Simulation summary

compound & symmetry & system & functional & result & expt. \\
\hline
FeNi2Au & R-3m & +1.5% biaxial strain in the (0001) plane & r2SCAN meta-GGA & lattice constant a 2.752 Å; lattice constant c 24.22 Å; density 11.61 g/cm³; mean distance to the nearest neighbour 2.492 Å; shortest distance from Au to its first shell of neighbours 2.731 Å; longest distance from Au to its first shell of neighbours 2.752 Å & - \\
Mg6Zn3HgS2Te8 & Cm & +2% biaxial strain in the (100) plane & HSE06 hybrid DFT & lattice constant a 35.84 Å; lattice constant b 4.491 Å; lattice constant c 7.779 Å; density 4.332 g/cm³; mean distance to the nearest neighbour 2.650 Å; shortest distance from Mg to its first shell of neighbours 2.397 Å & - \\
Ti₆Ga₂C & P4/mmm, no. 123 & - & r2SCAN meta-GGA & lattice constant a 4.132 Å; lattice constant c 7.987 Å; density 5.342 g/cm³; mean distance to the nearest neighbour 2.416 Å & - \\
Pt₅Cu & Cmmm, no. 65 & - & r2SCAN meta-GGA & lattice constant a 3.884 Å; lattice constant b 11.73 Å; lattice constant c 3.886 Å; density 19.49 g/cm³; mean distance to the nearest neighbour 2.719 Å; shortest distance from Pt to another atom 2.704 Å & - \\
WMo2O8 & P-3m1 & - & r2SCAN+rVV10 & lattice constant a 5.654 Å; lattice constant c 5.983 Å; density 5.050 g/cm³; mean distance to the nearest neighbour 1.790 Å & - \\
HfZrTi2Te8 & P2/m & -0.75% uniaxial strain along [100] & r2SCAN+D3(BJ) & lattice constant a 6.674 Å; lattice constant b 3.890 Å; lattice constant c 26.45 Å; density 6.705 g/cm³; mean distance to the nearest neighbour 2.800 Å; shortest distance from Zr to its first shell of neighbours 2.862 Å & - \\
C₁₀H₁₄O₄Pt & P-1, no. 2 & - & r2SCAN+D3(BJ) & lattice constant a 5.737 Å; lattice constant b 6.822 Å; lattice constant c 7.904 Å; density 2.471 g/cm³; mean distance to the nearest neighbour 1.172 Å; shortest distance from Pt to its first shell of neighbours 1.986 Å & a = 5.724, b = 7.075, c = 7.942 Å (single crystal, 200 K, single-crystal X-ray diffraction, on the paper's own axes) \\
Co₃GeTe₄ & I-42m, no. 121 & spins ferromagnetic & r2SCAN meta-GGA & lattice constant a 5.996 Å; lattice constant c 11.94 Å; density 5.878 g/cm³; mean distance to the nearest neighbour 2.579 Å & - \\
SbAlCl₆ & C2/m, no. 12 & +0.5% biaxial strain in the (010) plane & HSE06+D3 & lattice constant a 14.70 Å; lattice constant b 11.52 Å; lattice constant c 6.528 Å; density 2.319 g/cm³; mean distance to the nearest neighbour 2.206 Å; shortest distance from Sb to its first shell of neighbours 2.317 Å & - \\
SrAuAs & P-6m2, no. 187 & +1.6% biaxial strain in the (0001) plane & r2SCAN meta-GGA & lattice constant a 4.552 Å; lattice constant c 12.75 Å; density 7.826 g/cm³; mean distance to the nearest neighbour 2.871 Å; shortest distance from Sr to its first shell of neighbours 3.350 Å; longest distance from Sr to its first shell of neighbours 3.419 Å & - \\
Ge7S2SeTe4 & R3m & -0.8% biaxial strain in the (0001) plane & r2SCAN meta-GGA & lattice constant a 4.005 Å; lattice constant c 75.96 Å; density 5.486 g/cm³; mean distance to the nearest neighbour 2.693 Å; shortest distance from Ge to its first shell of neighbours 2.563 Å; longest distance from Ge to its first shell of neighbours 3.291 Å & - \\
NiPd₂Fe & P4/mmm, no. 123 & -1% biaxial strain in the (001) plane & DFT (PBEsol) & lattice constant a 3.737 Å; lattice constant c 3.674 Å; density 10.60 g/cm³; mean distance to the nearest neighbour 2.620 Å; shortest distance from Fe to its first shell of neighbours 2.620 Å; longest distance from Fe to its first shell of neighbours 2.642 Å & - \\